Calculated properties

high-pressure uranium trioxide, (100) surface, 10.4 Å thick | HISS | calculated Eg^dir: 4.634 eV [experimental value: bulk UO3 (P21): band gap 2.17 eV (experimental value quoted from Idriss)]
SnPb4S3Se2 (Cm), (010) surface, 4.2 Å thick | HSE06 | calculated Eg^dir: 2.289 eV
Bi2BaO6 (P-31m), (10-11) surface, 7.4 Å thick | PBEsol | calculated Eg^dir: 1.267 eV [experimental value: bulk Bi2BaO6 (P-31m): optical gap 1.93 eV (diffuse reflectance)]
BeCsF3 (P2_12_12_1) | PBEsol | calculated Eg^dir: 6.897 eV